| formula | space group | case | functional | remark | result | experiment |
|---|---|---|---|---|---|---|
| rock-salt gallium nitride | Fm-3m, no. 225 | - | GFN1-xTB (tight binding) | - | volume 11.0 Å3/atom | GaN (P63mc): volume 11.52 Å³/atom (diffraction) |
| HNbTe2 | R3m, no. 160 | - | PBEsol on HSE06 bands+SOC | doubtful | orientation-averaged mobility of holes at 300 K 50.93 cm²/(V s); hole mobility parallel to c at T = 300 K 30.39 cm²/(V s) | - |
| Hf3S4SeTe | P1, no. 1 | - | LDA | doubtful: it includes the strain energy of another functional's geometry | E_mix (ref. Hf3Se5Te and Hf3S5Te, both R3) 0.087 meV/atom | - |
| Li2NaO9Ta3 | P-3m1, no. 164 | - | optB86b-vdW | - | reciprocal of the direction-averaged inverse hole effective mass 1.714 m_e | - |
| Ba3NbS9SrTa | P3m1, no. 156 | - | MACE-MPA-0 (machine-learned potential) | - | softest optical mode frequency at q = 0 (negative if unstable) -87.18 cm-1 | - |
| In3NaP2Te2 | P-4m2, no. 115 | under biaxial strain of -3% in the (001) plane, other dimensions fixed | PBEsol | without LO-TO splitting | highest Γ-point phonon frequency 328 cm-1 | - |
| Ag2CdSe4Si | I-42m, no. 121 | uniaxially strained by +0.5% along [001] | r²SCAN | - | softest optical mode frequency at q = 0 (negative if unstable) 27.75 cm-1 | - |
| AgGaV2 | P4/mmm, no. 123 | - | PBEsol | - | incompressibility 168 GPa | - |